At the r²SCAN level, Ca5Sn2As6 (space group Pbam) (temperature: 300) shows a lattice thermal conductivity along the most conductive direction at 300 K (BTE, r2SCAN) of 2.04 W/(m K), a directionally averaged lattice thermal conductivity κl at 300 K for a monoisotopic composition (Peierls–Boltzmann equation, r2SCAN) of 1.28 W/(m K), a four-phonon contribution to the total scattering rate of heat-carrying phonons at 300 K (BTE, r2SCAN) of 8.0 %, a Λ50 at 300 K (phonon BTE, r2SCAN) of 11.1 nm, an aa component of the lattice thermal conductivity tensor at 300 K (BTE with r2SCAN force constants) of 0.93 W/(m K) and a lattice thermal conductivity along the b axis at 300 K (BTE, r2SCAN) of 0.85 W/(m K).

When KMgBi (P4/nmm) is measured, the thermal conductivity is 3.4 W/(m K) (single crystal, in the basal plane, 300 K, steady-state heater and sink). According to r²SCAN, KMgBi (space group P4/nmm) (temperature: 300) has a lattice thermal conductivity along the most conductive direction at 300 K (BTE, r2SCAN) of 3.72 W/(m K), a directionally averaged lattice thermal conductivity κl at 300 K for a monoisotopic composition (Peierls–Boltzmann equation, r2SCAN) of 2.86 W/(m K), a four-phonon contribution to the total scattering rate of heat-carrying phonons at 300 K (BTE, r2SCAN) of 9.0 %, a Λ50 at 300 K (phonon BTE, r2SCAN) of 32.4 nm, an aa component of the lattice thermal conductivity tensor at 300 K (BTE with r2SCAN force constants) of 3.72 W/(m K) and a lattice thermal conductivity along the b axis at 300 K (BTE, r2SCAN) of 3.72 W/(m K).

According to r²SCAN, Al3RuO6 (space group C2) (temperature: 300) has a lattice thermal conductivity along the most conductive direction at 300 K (BTE, r2SCAN) of 20.22 W/(m K), a directionally averaged lattice thermal conductivity κl at 300 K for a monoisotopic composition (Peierls–Boltzmann equation, r2SCAN) of 18.63 W/(m K), a four-phonon contribution to the total scattering rate of heat-carrying phonons at 300 K (BTE, r2SCAN) of 2.0 %, a Λ50 at 300 K (phonon BTE, r2SCAN) of 94.7 nm, an aa component of the lattice thermal conductivity tensor at 300 K (BTE with r2SCAN force constants) of 20.20 W/(m K) and a lattice thermal conductivity along the b axis at 300 K (BTE, r2SCAN) of 18.57 W/(m K).